{"compound": "Zn5S2SeTe2", "space_group": "Cm", "method": "optB88-vdW", "calculated largest gap near E_F [eV]": 0.924, "calculated HOMO-LUMO energy gap ΔE_HL [eV]": 0.924}
{"compound": "ZnGaAsS", "space_group": "R3m", "system": "point defect Sn_Ga, 1 out of 13", "method": "DFT-HSE06", "calculated largest gap near E_F [eV]": 1.696, "calculated HOMO-LUMO energy gap ΔE_HL [eV]": 0.000}
{"compound": "Y2GeCl2", "system": "neutral point defect Cl_Ge in a sheet, calculated in a cell of 45 atoms", "method": "vdW-DF3-opt1", "calculated largest gap near E_F [eV]": 0.280, "calculated HOMO-LUMO energy gap ΔE_HL [eV]": 0.000}
{"compound": "KGaPo2", "space_group": "I4/mcm", "system": "point defect Pb_Ga, 1 out of 8", "method": "BEEF-vdW", "remark": "doubtful", "calculated largest gap near E_F [eV]": 0.321}
{"compound": "KSrSb", "space_group": "P63/mmc", "system": "point defect Cs_K, 1 out of 16", "method": "DFT-HSE06", "remark": "doubtful: the step to a band edge, which was taken from another method's bands, may not hold here", "calculated largest gap near E_F [eV]": 1.038, "calculated HOMO-LUMO energy gap ΔE_HL [eV]": 1.038}
{"compound": "Sn2Ge3Se4Te", "space_group": "Cm", "method": "B3PW91", "remark": "doubtful", "calculated largest gap near E_F [eV]": 0.617, "calculated HOMO-LUMO energy gap ΔE_HL [eV]": 0.617}
{"compound": "MgZrIrIn", "space_group": "F-43m", "system": "point defect Al_In, 1 out of 8", "method": "HISS", "calculated largest gap near E_F [eV]": 1.231, "calculated HOMO-LUMO energy gap ΔE_HL [eV]": 1.231}
{"compound": "silver thioarsenate (Ag3AsS4)", "space_group": "Pmn21", "method": "rSCAN", "calculated largest gap near E_F [eV]": 0.853, "calculated HOMO-LUMO energy gap ΔE_HL [eV]": 0.853}
{"compound": "calcium orthovanadate (Ca3V2O8)", "space_group": "C2/m", "experiment": "Ca3V2O8 (R3c): optical gap = 3.5 eV (fundamental absorption boundary, optical absorption)", "method": "optPBE-vdW", "calculated largest gap near E_F [eV]": 3.545, "calculated HOMO-LUMO energy gap ΔE_HL [eV]": 3.545}
{"compound": "Pb4S2SeTe", "space_group": "Pm", "method": "DD-RSH-CAM", "calculated largest gap near E_F [eV]": 0.586, "calculated HOMO-LUMO energy gap ΔE_HL [eV]": 0.586}
{"compound": "Pb7SeTe6", "space_group": "P-1", "system": "neutral point defect Se_Te (site 2 of 3), calculated in a cell of 28 atoms", "method": "DFT-HSE06", "calculated largest gap near E_F [eV]": 1.091, "calculated HOMO-LUMO energy gap ΔE_HL [eV]": 1.091}
{"compound": "magnesium metasilicate ilmenite", "system": "point defect Mn_Si, 1 out of 8", "experiment": "undoped MgSiO3 (enstatite, Pbca): band gap = 8.8 eV (300 K, normal-incidence specular reflectance)", "method": "HISS", "calculated largest gap near E_F [eV]": 5.418, "calculated HOMO-LUMO energy gap ΔE_HL [eV]": 5.418, "net μ_spin per cell [Bohr magnetons]": 3, "maximum spin magnetic moment on a single atom [Bohr magnetons]": 2.764}
{"compound": "InGa3Se3S", "space_group": "R3m", "system": "Al substituting for Ga (next to 1 Ga and 3 S), 1 in 12", "method": "HSE06+D3(BJ)", "calculated largest gap near E_F [eV]": 1.730, "calculated HOMO-LUMO energy gap ΔE_HL [eV]": 1.730}
{"compound": "gallium(III) nitride (GaN)", "system": "point defect Ni_Ga, 1 out of 18", "experiment": "undoped GaN (wurtzite, P63mc): band gap = 3.5 eV (300 K)", "method": "HSEsol", "calculated largest gap near E_F [eV]": 2.259, "calculated HOMO-LUMO energy gap ΔE_HL [eV]": 2.259, "net μ_spin per cell [Bohr magnetons]": 3, "maximum spin magnetic moment on a single atom [Bohr magnetons]": 1.879}
{"compound": "double perovskite Sr2AlTaO6", "space_group": "Fm-3m", "method": "DD-r²SCANH", "calculated largest gap near E_F [eV]": 6.329, "calculated HOMO-LUMO energy gap ΔE_HL [eV]": 6.329}
{"compound": "SbI3Cl8", "space_group": "P-1", "method": "HSE06@PBE", "calculated largest gap near E_F [eV]": 2.062, "calculated HOMO-LUMO energy gap ΔE_HL [eV]": 2.062}
{"compound": "Rb2PtH6", "space_group": "Fm-3m", "system": "neutral Rb vacancy, 36-atom cell", "method": "DFT (LDA)", "calculated largest gap near E_F [eV]": 3.605, "calculated HOMO-LUMO energy gap ΔE_HL [eV]": 0.000}
{"compound": "Ca2BiAsO6", "space_group": "Cmc21", "method": "DFT-HSE06", "calculated largest gap near E_F [eV]": 4.548, "calculated HOMO-LUMO energy gap ΔE_HL [eV]": 4.548}
{"compound": "21R-SiC", "space_group": "R3m", "system": "N substituting for C (site 3 of 7), 4.76% N", "experiment": "undoped SiC (21R, R3m): band gap = 2.86 eV (exciton energy gap, at 4.2 or 6 K)", "method": "GFN1-xTB (tight binding)", "calculated largest gap near E_F [eV]": 2.029, "calculated HOMO-LUMO energy gap ΔE_HL [eV]": 0.000}
{"compound": "Bi2Si3O9", "space_group": "P63/m", "system": "Mn substituting for Si, 1 in 6", "method": "HISS", "calculated largest gap near E_F [eV]": 3.479, "calculated HOMO-LUMO energy gap ΔE_HL [eV]": 3.479, "net μ_spin per cell [Bohr magnetons]": 3, "maximum spin magnetic moment on a single atom [Bohr magnetons]": 2.488}
{"compound": "wolframite-type nickel(II) tungstate", "system": "point defect Pb_Ni, 1 out of 4", "experiment": "undoped NiWO4 (monoclinic wolframite, P2/c): band gap = 3.0 eV (powder, 300 K, optical absorption)", "method": "HLE17", "remark": "not the ground state", "calculated largest gap near E_F [eV]": 0.896, "calculated HOMO-LUMO energy gap ΔE_HL [eV]": 0.896}
{"compound": "PbHgSSe", "space_group": "P3m1", "method": "DFT (LDA)", "calculated largest gap near E_F [eV]": 0.782, "calculated HOMO-LUMO energy gap ΔE_HL [eV]": 0.782}
{"compound": "CrVO4-type PVO4", "system": "point defect Si_P, 1 out of 6", "method": "r²SCANh", "remark": "not the ground state", "calculated largest gap near E_F [eV]": 0.972, "calculated HOMO-LUMO energy gap ΔE_HL [eV]": 0.500, "net μ_spin per cell [Bohr magnetons]": 11, "maximum spin magnetic moment on a single atom [Bohr magnetons]": 1.881}
{"compound": "MgB2F8", "space_group": "C2/m", "method": "RS-DDH", "calculated largest gap near E_F [eV]": 14.79, "calculated HOMO-LUMO energy gap ΔE_HL [eV]": 14.79}